DFT results

formula; space group; functional; remark; volume [Å³ per atom]; expt.
Mg2Zn6SeS3Te4; Fmm2; optPBE-vdW; -; 26.2; -
HfPt2S2Se4; No. 12; r²SCAN+D3(BJ); -; 22.0; -
Pt2Co4NiAl7; No. 6; r2SCAN; -; 12.4; -
Hf3Co2Si3; Cmcm; SevenNet-0 (machine-learned potential); -; 15.2; -
Fe5Co; No. 2; PBEsol; doubtful: it relaxed to a cell whose proportions differ from the given one's by over 8%; 11.0; -
Sr8SnPbO12; No. 148; MACE-MPA-0 (machine-learned potential); -; 16.3; -
W2Pd3Pt3; No. 21; r2SCAN; -; 15.1; -
K3NbO2SeS; No. 8; rMS-RPBEl; -; 31.8; -
GdCuGe; No. 194; r2SCAN; -; 19.6; -
Zn8N4H3F; No. 21; PET-MAD-S 1.6 (machine-learned potential); -; 10.4; -
YHf2N3; No. 164; PBEsol; -; 12.2; -
CaTaNO2; No. 140; MACE-MPA-0 (machine-learned potential); -; 12.6; -
YIrGa; No. 62; r2SCAN; -; 19.0; -
CaMnIrGe2; I-4m2; r2SCAN; -; 17.8; -
Fe2ZnAl; P4/mmm; HSE06; -; 13.5; -
ordered Rb0.5Li0.5Br; No. 71; PBEsol+D3; -; 30.4; Rb0.5Li0.5Br (Cmcm): volume 31.56 Å³/atom (diffraction)